{"formula": "PtHgF6", "sg": "R-3", "xc": "DFT (r2SCAN)", "volume per atom [Å³ per atom]": 14.1}
{"formula": "BaTi2HfO6", "sg": "#123", "xc": "PBEsol+DMFT", "calculated band gap E_g [eV]": 0.00}
{"formula": "NO2", "sg": "P-1", "case": "at 1.5 GPa", "xc": "HSE06+D3", "maximum distance from O to its first-shell neighbors [Å]": 1.189, "relative change in volume ΔV/V_0 [%]": -10.54}
{"formula": "SrLaCu2Al12", "sg": "#139", "xc": "DFT (r2SCAN)", "density [g cm⁻³]": 3.632, "mean nearest-neighbor separation [Å]": 2.644, "unit cell dimension a [Å]": 6.135, "c lattice constant [Å]": 16.46, "average distance from the Al site to its 5 nearest neighbors [Å]": 2.614}
{"formula": "ordered W0.5Mo0.5Pt", "sg": "#65", "xc": "BEEF-vdW", "remark": "without LO-TO splitting", "highest Γ-point phonon frequency [cm^-1]": 187}
{"formula": "ScGeNO2", "sg": "Imma", "xc": "DFT (r2SCAN)", "strong-absorption onset (α = 10 μm⁻¹) [eV]": 3.182, "optical reflectivity at a wavelength of 589 nm [%]": 20.41, "refractive index at 589 nm": 2.647, "extinction coefficient k at 589 nm": 0.048, "refractive index at 193 nm": 2.332, "extinction coefficient k at 193 nm": 1.278}
{"formula": "Fe6AlSn", "sg": "#123", "xc": "WC", "volume per atom [Å³ per atom]": 12.3}
{"formula": "CoNiSn2", "sg": "P21/m", "xc": "PET-OMat-S (machine-learned potential)", "bulk modulus B [GPa]": 110}
{"formula": "BaHfS3", "sg": "R-3", "xc": "revTPSS", "calculated band gap E_g [eV]": 2.55}
{"formula": "NaAlSe2", "sg": "#122", "case": "uniaxially strained by -0.8% along [110]", "xc": "DFT-PBEsol", "hole eff. mass (directional harmonic avg.) [m_0]": 0.551, "E_strained − E_unstrained [meV per atom]": 0.008, "applied uniaxial stress (σ > 0 for tension) [GPa]": -0.019}
{"formula": "Ni2Pd4Cu3Sn3", "sg": "#156", "xc": "DFT (r2SCAN)", "unit cell dimension a [Å]": 4.369, "c lattice constant [Å]": 10.73, "density [g cm⁻³]": 10.21, "mean nearest-neighbor separation [Å]": 2.584}
{"formula": "Fe6CN2", "sg": "#162", "xc": "SevenNet-0 (machine-learned potential)", "C44 [GPa]": 84.39, "ν_VRH": 0.370, "longitudinal sound speed in the polycrystalline material [km s⁻¹]": 6.458, "transverse elastic wave velocity in the polycrystal [km s⁻¹]": 2.936, "Debye temperature from elastic wave velocities [K]": 467.4}
{"formula": "Ru2AgNiAl4", "sg": "#99", "xc": "PET-OMat-S (machine-learned potential)", "bulk modulus B [GPa]": 140}
{"formula": "K3SbO4", "sg": "#44", "xc": "hybrid DFT (HSE06)", "electron band mass [m_0]": 0.51}
{"formula": "Mg2N", "sg": "R-3m", "xc": "optB88-vdW", "remark": "doubtful: it includes the strain energy of another functional's geometry", "formation enthalpy [eV/atom]": -0.69}
{"formula": "CaPb2", "sg": "#166", "xc": "DFT-PBEsol", "density of states within about 0.2 eV of the Fermi energy [states/eV per atom]": 0.225, "Fermi velocity averaged over the Fermi surface [10⁵ m/s]": 5.119}
{"formula": "CrPt5", "sg": "#6", "xc": "hybrid DFT (HSE06)", "remark": "doubtful: this method may have relaxed the cell to another structure than the given one", "formation enthalpy [eV/atom]": -0.21}
{"formula": "BaZn2P2", "sg": "#164", "xc": "DFT (r2SCAN)", "volume per atom [Å³ per atom]": 22.1, "experiment": "BaZn2P2 (I4/mmm): volume 21.37 Å³/atom (diffraction)"}
{"formula": "InAlNSb", "sg": "#11", "xc": "hybrid DFT (HSE06)", "remark": "doubtful: it includes the strain energy of another functional's geometry", "formation enthalpy [eV/atom]": -0.27}
{"formula": "CeNi2In", "sg": "Fm-3m", "case": "on the lattice of CeAu2In", "xc": "DFT-PBEsol", "density of states within about 0.2 eV of the Fermi energy [states/eV per atom]": 1.866, "Fermi velocity averaged over the Fermi surface [10⁵ m/s]": 2.047, "largest local spin magnetic moment μ_spin [μB]": 0.001}
{"formula": "CaCu2Al", "sg": "#166", "xc": "SevenNet-l3i5 (machine-learned potential)", "volume per atom [Å³ per atom]": 19.6}
{"formula": "NbTiMoO6", "sg": "#156", "xc": "hybrid DFT (HSE06)", "density of states within about 0.2 eV of the Fermi energy [states/eV per atom]": 0.212, "spin polarisation near the Fermi level [%]": -33.13, "largest local spin magnetic moment μ_spin [μB]": 0.435}
{"formula": "InBi2Se4", "sg": "#166", "xc": "vdW-DF3-opt1", "density of states within about 0.2 eV of the Fermi energy [states/eV per atom]": 0.582}
{"formula": "trirutile Fe2TeO6", "xc": "DFT-PBEsol", "calculated band gap E_g [eV]": 0.00}